Simulation summary

Q: What does DFT-PBEsol give for the (10-10) facet of WZ InP (3.6 Å film)?
A: The electron affinity (EA) is 3.55 eV.
In experiments on InP (F-43m), the electron affinity is 4.4 eV (approximate value).

Q: What does DFT-PBE give for the (10-10) surface of WMoN2 in P-3m1 (4.9 Å film) (remark: doubtful)?
A: The density of states within about 0.2 eV of the Fermi energy is 0.436 states/eV per atom.

Q: What does DFT-PBE give for the (11-20) surface of ZrNbC2 in R-3m (9.7 Å film)?
A: The work function Φ is 3.47 eV.

Q: What does DFT (LDA) give for MnS in R-3m?
A: The highest spin moment of any atom is 4.366 μ_B.
Experiment gives MnS (α, Fm-3m) an ordered moment of 5 μB (for Mn, low temperature, neutron diffraction).

Task: estimate the DFT-PBEsol result for a 2D slab of AlIn<sub>4</sub>GaTe<sub>3</sub>Se<sub>3</sub> (remark: doubtful).
Answer: electron affinity (EA) 3.87 eV

Task: estimate the revPBE result for MgZn<sub>4</sub>O<sub>5</sub> in R3m.
Answer: elastic constant C<sub>13</sub> 72.91 GPa, elastic constant C<sub>33</sub> 209.3 GPa, elastic constant C<sub>44</sub> 32.52 GPa and ν<sub>VRH</sub> 0.355

Task: estimate the DFT-PBEsol result for Ta on the Mo site (Ta<sub>Mo</sub>) in MoAs<sub>2</sub> in C2/m (8.33% Ta).
Answer: density of states within about 0.4 eV of the Fermi energy 0.400 states/eV per atom

Q: What does DFT (LDA) give for a 2D slab of BiTeCl in P6<sub>3</sub>mc (2 layers)?
A: The calculated energy band gap is 0.98 eV.
Experiment gives BiTeCl (P63mc) a band gap of 0.77 eV (an absorption edge that doping may raise slightly, at 5 K, by infrared transmission, on thin flakes).

Q: What does PW91 give for the (010) facet of TiGeO<sub>4</sub> in Cmmm (9.6 Å film)?
A: The electron affinity (EA) is 6.69 eV.

Task: estimate the DFT-PBEsol result for the (010) facet of HfTiSi<sub>2</sub> in P2<sub>1</sub>/m (3.7 Å film).
Answer: surface energy γ 2.14 J/m2

Task: estimate the PBEsol+D3 result for the (110) facet of Li<sub>3</sub>Cd in Fm-3m (7.0 Å film).
Answer: work function Φ 3.49 eV

Task: estimate the DFT (r2SCAN) result for CeLaTe6 in Amm2.
Answer: highest spin moment of any atom 0.879 μ_B

Task: estimate the DFT (r2SCAN) result for neutral Cu in an interstitial position (Cu<sub>i</sub>) in GaBP<sub>2</sub> in R3m (under +1% of biaxial strain in the (0001) plane ({111} on the underlying cubic axes), 28-atom cell).
Answer: calculated energy gap between occupied and unoccupied states 0.000 eV

Q: What does HSE06@PBE give for Al2SeS in P3m1?
A: The calculated E<sub>g</sub>^dir is 3.168 eV.

Q: What does GLLB-SC give for BaSbCl in Cc?
A: The electron effective mass is 0.35 mₑ.

Q: What does DFT-PBEsol give for the (11-20) facet of h-WO<sub>3</sub> in P6/mmm (12.3 Å film)?
A: The ionisation energy is 7.03 eV.

Task: estimate the DFT-PBEsol result for Si<sub>3</sub>C<sub>2</sub>Ge in I-4m2.
Answer: formation energy from the elements 0.15 eV atom⁻¹

Q: What does DFT-PBEsol give for the (111) facet of MoIr<sub>3</sub> in Pm-3m (6.7 Å film)?
A: The surface energy γ is 2.68 J/m2.

Task: estimate the MACE-MPA-0+D3(BJ) (machine-learned potential) result for a neutral Cu-on-Al antisite (Cu<sub>Al</sub>) in Cu<sub>2</sub>AlGaSe<sub>4</sub> in I-4 (40-atom cell, from the pure elements).
Answer: energy of formation 1.85 eV

Q: What does rev-vdW-DF2 give for WMoS<sub>2</sub>Se<sub>2</sub> in Pm?
A: The formation energy from the elements is -0.81 eV atom⁻¹.

Q: What does WC give for the (11-20) surface of NiTeSe in P3m1 (7.5 Å film) (remark: doubtful: it includes the strain energy of another functional's geometry)?
A: The surface energy γ is 0.74 J/m2.

Q: What does hybrid DFT (HSE06) give for a 2D slab of PtTeSe?
A: The calculated energy band gap is 1.53 eV.

Task: estimate the DFT (LDA) result for the (11-20) facet of Al<sub>5</sub>P<sub>4</sub>As in R3m (5.9 Å film) (remark: doubtful: it includes the strain energy of another functional's geometry).
Answer: surface energy γ 1.11 J/m2

Q: What does HSE06@PBE give for the (11-20) facet of Ga<sub>2</sub>AlPAs<sub>2</sub> in P3m1 (4.0 Å film)?
A: The ionisation energy is 5.88 eV.